First-principles data

| formula | symmetry | case | lab value | theory | remark | result |
|---|---|---|---|---|---|---|
| tetragonal TaV₂ | I4/mmm | lattice fixed to that of ZrV₂ | - | DFT (LDA) | - | electronic density of states near the Fermi level (within about 0.2 eV) 1.515 states/eV per atom; mean Fermi speed 3.364 10⁵ m/s |
| Ba2CuO2Br | R-3m | - | - | DFT (PBEsol) | - | computed band gap 2.24 eV |
| 1T-niobium ditelluride | - | +2.25% axial strain in the [112̄0] direction | - | r2SCAN+D3(BJ) | - | mean transverse strain ε_trans -0.571 % |
| rhombohedral GaSF | R3m | pressure: 6 GPa | - | r2SCAN+D3(BJ) | without LO-TO splitting | highest-frequency Γ mode without LO–TO splitting 653 cm^-1 |
| rhombohedral MgLa₂HfO₆ | R3̄ | - | - | DFT (r2SCAN) | - | average electron effective mass 2.56 mₑ |
| tetragonal MgSc₂Cu | P4/mmm | - | - | hybrid DFT (HSE06) | - | bulk modulus 63 GPa |
| tetragonal Y₂S | P4/nmm | lattice fixed to that of Sc₂S | - | DFT (r2SCAN) | doubtful: two programs disagree under PBEsol | c-axis resistivity–mean free path product 27.49 10⁻¹⁶ Ω m² |
| cubic Ba₂MnTeO₆ | Fm3̄m | biaxially strained by +1.5% in the (001) plane | unstrained Ba2MnTeO6 (Fm-3m): ordered moment 4.34 μB (for Mn, 2.1 K, neutron powder diffraction) | r2SCAN+rVV10 | not the ground state | maximum local spin moment 4.342 μ_B |